DFT results

At the r²SCAN level, Hg4SSe3 (space group P-4m2) shows a V/N of 28.6 Å^3/atom. According to r²SCAN, tetragonal Co2 Mg1 Nb1 (space group P4/mmm) (at the lattice parameters of MgNbPt₂) has a minimum optical phonon frequency ω_min at the Γ point (imaginary modes negative) of 66.47 1/cm. At the RPA@r²SCAN level, TeS (space group P63mc) (remark: doubtful: it includes the strain energy of another functional's geometry) shows a ΔE (vs. P1 phase) of 520.4 meV atom⁻¹. According to HSE06, tetragonal Hf1 Nb1 Ru1 Zn1 (space group I4/mmm) has a D(E) averaged from about 0.2 eV below to about 0.2 eV above E_F of 0.490 states/eV per atom. At the r²SCAN+D4 level, tetragonal Cu2 O2 Sr1 (space group I4₁/amd) (uniaxial [001] strain of +2%) (remark: without LO-TO splitting) shows a highest optical phonon frequency at Γ of 598 1/cm. According to PET-OMAD-S (machine-learned potential), NiAl3 (space group C2/m) (+2% uniaxial strain along [100]) has a strain energy E_s of 0.794 meV atom⁻¹ and a uniaxial stress σ (positive in tension) of 0.838 GPa. At the GGA-PBEsol level, trigonal Ca1 S3 Sr2 (space group P3̄m1) (remark: without LO-TO splitting) shows a highest optical phonon frequency at Γ of 289 1/cm. At the PET-MAD-S 1.6+D3(BJ) (machine-learned potential) level, triclinic F4 S1 Se3 Zn4 (space group P1) shows a V/N of 19.8 Å^3/atom. At the SOGGA level, trigonal Al3 Ga1 In2 N6 (space group P3m1) shows a V/N of 12.1 Å^3/atom. At the optB88-vdW level, trigonal Mo1 Nb1 Se3 Te1 (space group P3m1) (remark: without LO-TO splitting) shows a highest optical phonon frequency at Γ of 293 1/cm. At the GGA-PBEsol level, cubic As1 Au1 Ba2 (space group Fm3̄m) shows a V/N of 30.1 Å^3/atom. According to PET-OMat-S (machine-learned potential), In3Te2S2 (space group C2/m) has a V/N of 27.6 Å^3/atom. According to HSE06, rhombohedral F6 Fe1 Fr1 (space group R3̄) (at the lattice parameters of FrOsF₆) has a mean nearest-neighbour distance of 1.946 Å and an average of the 6 shortest interatomic distances from the Fe site of 1.745 Å. According to DSH, monoclinic Al2 B2 Ga1 P5 (space group Cm) (uniaxial [010] strain of +1.5%) has a calculated minimum direct band gap of 1.406 eV. Experimentally, Ge0.25Si0.75 (diamond-type random alloy, Fd-3m) has a highest zone-centre phonon of 502 cm⁻¹ (film, 300 K, Raman scattering). According to Tersoff (force field), tetragonal ordered Ge₀.₂₅Si₀.₇₅ (space group I4̄2d) (uniaxial [100] strain of +3%) (remark: without LO-TO splitting) has a highest optical phonon frequency at Γ of 519 1/cm. According to M06-HF, monoclinic Mg4 S4 Se1 Te1 Zn2 (space group Cm) has a calculated E_gap of 7.87 eV. According to PET-OMAD-S (machine-learned potential), cubic Au1 Bi1 Sn1 (space group F4̄3m) has a minimum optical phonon frequency ω_min at the Γ point (imaginary modes negative) of 83.32 1/cm. According to PET-OMat-S (machine-learned potential), C49 HfSi₂ ((010) biaxial strain, ε = +1%) has a strain energy E_s of 2.512 meV atom⁻¹ and an average in-plane stress (tensile positive) of 2.450 GPa. At the r²SCAN-L level, orthorhombic ordered Al₀.₇₅Ga₀.₂₅P₀.₅As₀.₅ (space group Amm2) (uniaxial [100] strain of -0.8%) shows a V/N of 21.4 Å^3/atom. In the lab, unstrained MgSiO3 (Pbca) shows a volume of 10.41 Å³/atom (diffraction). According to r²SCAN, MgSiO3 post-perovskite (space group Cmcm) (-2% uniaxial strain along [010]) has a V/N of 8.0 Å^3/atom. At the RS-DDH level, CN (space group Pnnm) (+1.6% biaxial strain in the (010) plane) shows a calculated minimum direct band gap of 5.872 eV. According to PBEsol+SOC, tetragonal Hf1 Mo1 Ru1 Ta1 (space group P4mm) has a D(E) averaged from about 0.2 eV below to about 0.2 eV above E_F of 0.742 states/eV per atom and a mean Fermi speed of 3.941 10⁵ m/s. According to r²SCAN, orthorhombic ordered K₀.₇₅Rb₀.₂₅I (space group Cmmm) (remark: without LO-TO splitting) has a highest optical phonon frequency at Γ of 122 1/cm. According to r²SCAN, tetragonal Hf1 P2 V3 (space group I4mm) ((110) biaxial strain, ε = +0.75%) has a D(E) averaged from about 0.2 eV below to about 0.2 eV above E_F of 0.730 states/eV per atom, a strain energy E_s of 2.271 meV atom⁻¹ and an average in-plane stress (tensile positive) of 3.386 GPa. At the r²SCAN level, CsRbLi4I6 (space group C2/m) (remark: without LO-TO splitting) shows a highest optical phonon frequency at Γ of 297 1/cm. According to vdW-DF-cx, orthorhombic SnS (space group Pnma) ((010) biaxial strain, ε = +2.4%) (remark: doubtful: it relaxed to a cell whose proportions differ from the given one's by over 8%) has a strain energy E_s of 4.807 meV atom⁻¹ and an average in-plane stress (tensile positive) of 1.298 GPa. At the rev-vdW-DF2 level, hexagonal Rb1 S2 Y1 (space group P6₃/mmc) (remark: without LO-TO splitting) shows a highest optical phonon frequency at Γ of 311 1/cm. According to GGA-PBEsol, tetragonal Ca2 O7 Sn2 Sr1 (space group I4/mmm) (remark: without LO-TO splitting) has a highest optical phonon frequency at Γ of 727 1/cm. According to SCAN, Ta2WMo (space group Fm-3m) has a D(E) averaged from about 0.2 eV below to about 0.2 eV above E_F of 0.642 states/eV per atom and a mean Fermi speed of 7.394 10⁵ m/s. According to revPBE0, Ti2Sn3S7Se3 (space group P3m1) (+0.75% uniaxial strain along [11-20]) (remark: doubtful: the cells may differ in a second way, such as a distortion that only some of them made, so their differences needn't come from the stated change) has a calculated E_gap of 1.59 eV. According to SevenNet-l3i5 (machine-learned potential), tetragonal Ca1 Ga2 Ni1 Pt1 (space group I4̄m2) (remark: doubtful: it relaxed to a cell whose proportions differ from the given one's by over 8%) has a V/N of 18.3 Å^3/atom. According to PBEsol+DMFT, tetragonal Au1 Ni2 Pt3 (space group P4/mmm) has a largest paramagnetic-state d-shell local moment at long times of 0.355 μB, a largest instantaneous d-shell moment m_inst of 1.062 μB and a quasiparticle mass enhancement of 1.532.